DFT results

NbW3Mo in Fmm2, at 6 GPa by MS-PBEl -> electronic density of states near the Fermi level (within about 0.2 eV) 0.431 states/eV per atom
VIrCoNi in Pmmm by PBEsol -> modulus of elasticity (Hill average) 398.8 GPa, isotropic Poisson ratio (VRH) 0.264, speed of sound (longitudinal, polycrystalline) 6.204 km/s, polycrystalline shear wave velocity 3.515 km/s, Debye temperature (elastic) 512.2 K
Ti6CoCu in I4/mmm by SevenNet-l3i5 (machine-learned potential) -> Hill shear modulus 24.87 GPa, modulus of elasticity (Hill average) 69.66 GPa, C11 180.1 GPa, C12 104.6 GPa, C13 109.2 GPa, C33 109.6 GPa
fcc copper by BEEF-vdW -> electronic density of states near the Fermi level (within about 0.2 eV) 0.300 states/eV per atom, mean magnitude of the group velocity on the Fermi surface 11.16 10⁵ m/s, Hill shear modulus 46.53 GPa, modulus of elasticity (Hill average) 123.8 GPa, C11 153.8 GPa, C12 106.1 GPa [measured: shear modulus = 46 GPa (fcc), Young's modulus = 125 GPa (annealed), C11 = 170.2 GPa (single crystal), C12 = 121.4 GPa (single crystal, 300 K)]